BaCu2Se2 (Pnma): theory against experiment

Grüneisen parameter at 300 K
- calculated, a learned potential, quasi-harmonic to first order, on a structure that the potential relaxed and DFT didn't: 1.99
- experiment: 2.03 (295 K, heat capacity with expansion and bulk modulus from synchrotron XRD)